crystal  symmetry  functional  longitudinal speed of sound [km/s]  transverse speed of sound [km/s]  Debye temperature [K]  experiment
EuOs4Sb12  Im-3  r2SCAN  4.35  2.41  275  Debye temperature = 304 K (filled skutterudite, single crystal, calorimetric, fitted together with an Einstein mode)
2H-GaS  -  r2SCAN  3.60  2.15  197  Debye temperature = 215 K (hexagonal)
rock-salt TiN  Fm-3m  r²SCAN+D4  10.3  6.16  960  longitudinal speed of sound = 9.4 km/s (Brillouin scattering), transverse speed of sound = 5.72 km/s (Brillouin scattering), Debye temperature = 636 K (B1, calorimetric, computed per mole of metal atoms, not per mole of all atoms, low-temperature specific heat)
PbTaSe2  P-6m2  revTPSS  3.08  1.38  102  Debye temperature = 144 K (single crystal, calorimetric, low-temperature heat capacity)
YCo3B2  P6/mmm  r2SCAN  7.28  4.33  646  Debye temperature = 573 K (calorimetric, specific heat)
BiCuOSe  P4/nmm  PBEsol  3.88  2.00  258  longitudinal speed of sound = 3.29 km/s (polycrystal, 295 K, ultrasonic pulse-echo), transverse speed of sound = 1900 m/s, Debye temperature = 243 K (from elastic constants)
Cu3Mg(OH)6Cl2  P-3m1  revPBE+D3  4.95  2.84  422  -
Pd  -  PBE  4.41  1.90  255  longitudinal speed of sound = 4372 m/s (polycrystal, 293 K), transverse speed of sound = 1900 m/s, or 1.9 km/s (fcc), Debye temperature = 275 K (fcc, 298 K, calorimetric)
CeTe3  Cmcm  LDA  3.28  1.84  191  -
InN  -  LAK  5.73  3.09  405  Debye temperature = 660 K (wurtzite, calorimetric, calorimetry)
marcasite-type RuSb2  -  MS2  5.25  3.13  368  Debye temperature = 359 K (single crystal, calorimetric, specific heat)
stibnite Sb2S3  -  PBE  2.52  1.40  132  Debye temperature = 310 K (orthorhombic)
orthorhombic perovskite NdGaO3  -  AM05  6.15  3.29  482  Debye temperature = 514.2 K (77 K, from elastic constants, ultrasonic elastic constants)
LaNiC2  Amm2  revTPSS  6.14  3.51  482  Debye temperature = 445 K (orthorhombic Amm2, calorimetric, low-temperature specific heat)
antifluorite Mg2Ge  -  BLYP  5.79  3.70  428  Debye temperature = 492 K (from elastic constants measured by sound velocities at 80-300 K)
AlB2-type CrB2  -  BEEF-vdW  9.77  6.03  995  Debye temperature = 726 K
monoclinic Bi2O3  -  SCAN  3.42  1.91  246  Debye temperature = 316 K (α)
gadolinium gallium garnet (Gd3Ga5O12)  -  r2SCAN  6.40  3.50  509  longitudinal speed of sound = 6.4 km/s (garnet, single crystal, 293 K, Hill average of single-crystal constants, adiabatic, ultrasonic pulse), transverse speed of sound = 3.529 km/s (garnet, single crystal, 298 K, Hill average of single-crystal constants, adiabatic, ultrasonic pulse), Debye temperature = 520 K
CoPS3  C2/m  PBEsol  3.83  2.09  193  -
rhombohedral Sb  -  vdW-DF2  2.58  1.45  131  longitudinal speed of sound = 3140 m/s (rhombohedral, 293 K), transverse speed of sound = 1800 m/s (295 K), Debye temperature = 210 K (rhombohedral, calorimetric)
TlGaTe2  I4/mcm  r2SCAN  2.51  1.42  147  Debye temperature = 155 K (TlSe type)
chalcopyrite ZnGeAs2  -  revPBE  4.56  2.69  305  transverse speed of sound = 2.73 km/s, Debye temperature = 263 K (from elastic constants)
Cu  -  r²SCAN+D4  5.20  2.54  372  longitudinal speed of sound = 4700 m/s (mean value), transverse speed of sound = 2325 m/s (293 K), Debye temperature = 343 K (low-temperature value)
LuNiSi3  Cmmm  LAK  6.19  3.73  487  -
C15 ZrV2  Fd-3m  optB86b-vdW  4.97  1.35  180  Debye temperature = 219 K (Laves phase, calorimetric)
Y3Ga5O12 garnet  -  r²SCAN+rVV10  7.18  3.94  580  Debye temperature = 585 K (garnet, from elastic constants)
AlSb  F-43m  PBE  4.64  2.67  281  longitudinal speed of sound = 4.91 km/s, transverse speed of sound = 2.84 km/s, Debye temperature = 292 K
CaMgSi  Pnma  SCAN  7.11  4.46  516  -
rhombohedral Bi  R-3m  RPBE  1.90  1.01  89.3  longitudinal speed of sound = 2.18 km/s (bulk (plate) velocity), transverse speed of sound = 1.1 km/s (293 K, isotropic solid), Debye temperature = 119 K (0 K)
chalcopyrite CuInS2  I-42d  PBE+D3  4.70  2.29  274  Debye temperature = 264 K (bulk)
α-Al2O3  R-3c  RPBE  10.3  6.06  959  longitudinal speed of sound = 10.7 km/s (ceramic, hot-pressed, density 3.92 g/cm3, ultrasonic velocity), transverse speed of sound = 6.4 km/s (corundum), Debye temperature = 1026 K (corundum, 298 K, from elastic constants, from room-temperature elastic data)
TiFe  Pm-3m  BLYP  6.71  3.61  500  Debye temperature = 529 K (CsCl type, Mossbauer lattice temperature from 78-295 K slope, bare Fe atom mass assumed, 57Fe Mossbauer recoil-free fraction)